1. nickel monoaluminide [R3̄m], (0001) biaxial strain ε = +1.6% (a {111} plane of the underlying cubic structure): DFT (PBE) lattice constant a 2.775 Å, length of lattice vector c 11.63 Å
2. zinc-blende boron phosphide(110) surface, 20.8 Å thin film: hybrid DFT (HSE06) theoretical E_g (direct) 2.282 eV; vs lab value: BP (F-43m): smallest direct gap 4.25 eV (film, photo- and electroreflectance)
3. SnSi3Ge4 [P-43m]: HSEsol theoretical VBM–CBM gap 0.7 eV
4. B20 nickel monosilicide(001) surface, 8.9 Å thin film: DFT (r2SCAN) DOS within ~0.2 eV of E_F 0.279 states/eV per atom
5. Rb₄PtPdC₄(112̄0) surface [P3̄m1], 8.0 Å thin film: DFT (PBEsol) E_vac − E_VBM 2.6 eV
6. Sn2AsP [P4/mmm]: DFT (PBE) (remark: doubtful) DOS within ~0.4 eV of E_F 0.337 states/eV per atom
7. SnSb [Pmna], (100) surface, 12.0 Å film: PBE+D3 (remark: doubtful: it includes the strain energy of another functional's geometry) γ_surf 0.5 J/m2
8. europium hexaboride [Pm3̄m], neutral Eu-site vacancy, B-rich limit, 28-atom supercell: DFT (PBEsol) defect formation enthalpy ΔH_f 2.0 eV
9. YSc3Cu4 [Im-3m]: PET-OMAD-S (machine-learned potential) formation enthalpy -0.2 eV atom⁻¹
10. In2TeSe, (110) film, about 9 Å thick ({100} on the underlying cubic axes): r²SCAN+SOC (remark: doubtful: the k-mesh, or the interpolation on it, may be too coarse) E_vac − E_F 4.4 eV
11. AuAsTe2 [P3m1], (11-20) surface, 4.7 Å film: DFT (PBE) (remark: doubtful: it includes the strain energy of another functional's geometry) γ_surf 0.1 J/m2
12. Ge₆Si(100) surface [C2/m], H-capped slab of thickness 16.3 Å: DFT (PBEsol) E_vac − E_VBM 4.4 eV
13. Sn₄Bi₂Se₇ [C2/m]: AM05 (remark: doubtful: the average over energy may be far from the value at the Fermi level itself, and can even change the other way) DOS within ~0.4 eV of E_F 0.159 states/eV per atom
14. W₂CrReO₁₂ [I4/mmm]: DFT (PBE) average volume per atom 13 Å^3/atom
15. Sc₃AlN₄ [Pmmm]: PET-OMAD-S (machine-learned potential) formation enthalpy -1.8 eV atom⁻¹
16. NaGaH4 [Cmcm]: HSE06@PBE theoretical widest gap in the density of states around E_F 5.824 eV, theoretical energy separation between the highest filled and lowest empty states 5.824 eV
17. Ga₂AlPAs₂ [P3m1]: PET-OMAD-S+D3(BJ) (machine-learned potential) (remark: without LO-TO splitting) highest Γ-point phonon frequency 434 1/cm
18. SnGe₂SeTe₂(112̄0) surface [P3m1], 8.4 Å thin film: DFT (PBE) EA 4.1 eV
19. TaMoCN(112̄0) surface [P3m1], 5.9 Å thin film: PET-OMat-S (machine-learned potential) γ_surf 2.0 J/m2
20. PbSb2O6-type strontium metaantimonate: r²SCAN+rVV10 C44 45.32 GPa, isotropic Poisson ratio (VRH) 0.290, longitudinal wave speed c_L in a polycrystal 5.638 km/s, transverse acoustic velocity v_T in polycrystalline form 3.064 km/s, θ_D from the mean sound velocity 418.8 K
21. Cu₂CaO₂ [I4₁/amd], O-site N, 25% N doping: PBEsol+U theoretical widest gap in the density of states around E_F 1.335 eV, theoretical energy separation between the highest filled and lowest empty states 0.000 eV
22. GaBAsSb [R3m]: DFT (PBEsol) C13 35.29 GPa, C33 192.7 GPa, C44 48.10 GPa, isotropic Poisson ratio (VRH) 0.221, empirically predicted hardness H_V 8.652 GPa, longitudinal wave speed c_L in a polycrystal 5.320 km/s
23. TiSiC₂ [P3m1]: GLLB-SC electron effective mass m* 0.79 mₑ
24. graphite (carbon) [P6₃/mmc], neutral H interstitial defect, pure-element reservoirs, 36-atom supercell: MS2 (remark: doubtful: it includes the strain energy of another functional's geometry) defect formation enthalpy ΔH_f 1.5 eV
25. zirconia, film with its surfaces parallel to the (010) planes, ~8 Å thick: HSE06@PBE theoretical VBM–CBM gap 3.6 eV
26. cryolite-type Na₃ScCl₆, Sc-site Ti, substituted fraction x = 1/4: DFT (r2SCAN) total spin magnetic moment of the cell 1 Bohr magnetons, maximum local spin moment 0.833 Bohr magnetons
27. InGa2AlAs4 [R3m], (11-20) surface, 10.3 Å film: DFT (PBE) E_vac − E_VBM 5.0 eV
28. BiSbTe₃ [Cm], 2D slab, 1L: PBE+D3(BJ) EA 4.3 eV
29. LaIn₃, film with its surfaces parallel to the (111) planes, ~8 Å thick, outermost In replaced by Pb: DFT (PBE) DOS within ~0.2 eV of E_F 0.503 states/eV per atom
30. GaAlSb₂(112̄0) surface [R3m], 4.4 Å thin film: HSE06@PBE theoretical E_g (direct) 1.921 eV
31. silver chloride, film with its surfaces parallel to the (001) planes, ~11 Å thick, outermost Ag replaced by K: DFT (PBEsol) (remark: doubtful) average nearest-neighbour interatomic distance 2.728 Å, thickness between the outermost atoms 8.809 Å
32. tellurobismuthite (bismuth telluride), 2D slab, 1L: CHGNet 0.3.0+D3(BJ) (machine-learned potential) cleavage energy 0.4 J/m2